K3Ag3As2 (R-3m): theory against experiment

Lattice constant a: calculated: HSE06 6.065 Å; r2SCAN 5.972 Å | lab: 5.99 Å (diffraction)
Volume: calculated: PBEsol+D3 25.63 Å³/atom; TM 26.51 Å³/atom; PBE 28.74 Å³/atom; PET-MAD-S 1.6 (machine-learned potential) 27.72 Å³/atom; r2SCAN+rVV10 26.86 Å³/atom; r2SCAN-L 27.82 Å³/atom; HSE06 28.51 Å³/atom; SevenNet-0+D3(BJ) (machine-learned potential) 26.77 Å³/atom; r2SCAN+D3(BJ) 26.69 Å³/atom; PET-OMat-S (machine-learned potential) 28.99 Å³/atom; vdW-DF3-opt2 27.1 Å³/atom; PBEsol 26.78 Å³/atom; LDA 25.22 Å³/atom; r2SCAN 27.62 Å³/atom | lab: 27.64 Å³/atom (diffraction)
Lattice constant c: calculated: HSE06 21.47 Å; r2SCAN 21.46 Å | lab: 21.35 Å (diffraction)